{"formula": "AgAuCuSbSe₄", "sg": "P222", "xc": "PBEsol", "remark": "without LO-TO splitting", "highest Γ-point phonon frequency [cm-1]": 177}
{"formula": "Cs₃Ag₂AuCl₆", "sg": "C2/m", "xc": "HSE06", "remark": "without LO-TO splitting", "highest Γ-point phonon frequency [cm-1]": 338}
{"formula": "RbVCl3", "sg": "P63/mmc", "case": "on the lattice of CsVCl3", "xc": "r²SCAN", "remark": "without LO-TO splitting", "highest Γ-point phonon frequency [cm-1]": 324}
{"formula": "WRuIrCo", "sg": "Pmmm", "xc": "SevenNet-0 (machine-learned potential)", "remark": "without LO-TO splitting", "highest Γ-point phonon frequency [cm-1]": 175}
{"formula": "RaTiO₃", "sg": "Pm3̄m", "xc": "LDA", "remark": "without LO-TO splitting", "highest Γ-point phonon frequency [cm-1]": 447}
{"formula": "PbBiVO5", "sg": "P-1", "case": "at 10 GPa", "xc": "r²SCAN", "remark": "without LO-TO splitting", "highest Γ-point phonon frequency [cm-1]": 885}
{"formula": "BaTa₂As₂O₁₁", "sg": "R3̄m", "xc": "PBEsol", "remark": "without LO-TO splitting", "highest Γ-point phonon frequency [cm-1]": 1045}
{"formula": "NaO", "sg": "C2/m", "xc": "PBEsol", "remark": "without LO-TO splitting", "highest Γ-point phonon frequency [cm-1]": 850, "lab value": "NaO (P-62m): highest zone-centre phonon 794 cm⁻¹ (powder, Raman)"}
{"formula": "LaRhP", "sg": "I4₁md", "case": "-0.8% uniaxial strain along [110]", "xc": "MACE-MPA-0 (machine-learned potential)", "remark": "without LO-TO splitting", "highest Γ-point phonon frequency [cm-1]": 259}
{"formula": "BaZnBO3F", "sg": "P-6", "case": "+2% biaxial strain in the (11-20) plane", "xc": "PBEsol", "remark": "without LO-TO splitting", "highest Γ-point phonon frequency [cm-1]": 1232}
{"formula": "CaMnSn", "sg": "P4/nmm", "case": "on the lattice of CaRhSn", "xc": "r²SCAN", "remark": "without LO-TO splitting", "highest Γ-point phonon frequency [cm-1]": 221}
{"formula": "BaCdPt2Al", "sg": "I-4m2", "xc": "HSE06", "remark": "without LO-TO splitting", "highest Γ-point phonon frequency [cm-1]": 214}
{"formula": "Pb2CdSnTe4", "sg": "P4mm", "xc": "LDA", "remark": "without LO-TO splitting", "highest Γ-point phonon frequency [cm-1]": 118}
{"formula": "KNaZn₂P₂", "sg": "P4mm", "case": "on the lattice of RbNaZn2P2", "xc": "PBEsol", "remark": "without LO-TO splitting", "highest Γ-point phonon frequency [cm-1]": 289}
{"formula": "Y₂PtAu", "sg": "Amm2", "xc": "PET-OMAD-S (machine-learned potential)", "remark": "without LO-TO splitting", "highest Γ-point phonon frequency [cm-1]": 177}
{"formula": "Y₂ScInN₄", "sg": "Cmmm", "xc": "r²SCAN", "remark": "without LO-TO splitting", "highest Γ-point phonon frequency [cm-1]": 629}